Ga2In2S2SeTe (space group Pm) | DFT (PBEsol) | volume per atom: 24.3 Å³ per atom
CsCl-type HK (space group Pm-3m), +1.2% equibiaxial strain in (001) | r2SCAN+D4 | volume per atom: 19.2 Å³ per atom; vs experiment: unstrained HK (Fm-3m): volume = 23.15 Å³/atom (diffraction)
Al3Ga2Mg3Pd (space group P-62m) | DFT (PBEsol) | volume per atom: 17.7 Å³ per atom
C4SiTiV2 (space group P3m1) | DFT (r2SCAN) | volume per atom: 11.5 Å³ per atom
AgAl5Ti (space group P4/mmm) | optB86b-vdW | volume per atom: 17.1 Å³ per atom
AgBGeO4 (space group I-4) | DFT (r2SCAN) | volume per atom: 11.9 Å³ per atom
BiHgOSe (space group C2) | DFT (PBEsol) | volume per atom: 21.8 Å³ per atom
Mg2CdSnTe4 (space group P2/m) | SCAN | volume per atom: 28.1 Å³ per atom
C2InMgTi4 (space group P-6m2) | PET-MAD-S 1.6 (machine-learned potential) | volume per atom: 15.1 Å³ per atom
AlAsGa2P2 (space group Cm), -0.8% uniaxial deformation along [100] | DFT (r2SCAN) | volume per atom: 21.1 Å³ per atom
As2AuGe (space group C2/m), 10 GPa | DFT (r2SCAN) | volume per atom: 18.1 Å³ per atom
CdZnSe2 (space group R3m), +2% biaxial strain in the (0001) plane | vdW-DF2 | volume per atom: 28.9 Å³ per atom
BIn3N4 (space group P-43m) | DFT (PBEsol) | volume per atom: 12.4 Å³ per atom
AlC2Ta3 MAX phase, +1.5% uniaxial deformation along [0001] | hybrid DFT (HSE06) | volume per atom: 13.2 Å³ per atom; vs experiment: unstrained AlC2Ta3 (P63/mmc): volume = 13.18 Å³/atom (293 K, diffraction)
Cd3GaIn2P3Se3 (space group Cm), 3 GPa | MACE-MPA-0+D3(BJ) (machine-learned potential) | volume per atom: 24.8 Å³ per atom
S3Sc2 (space group C2/m) | DFT (r2SCAN) | volume per atom: 21.4 Å³ per atom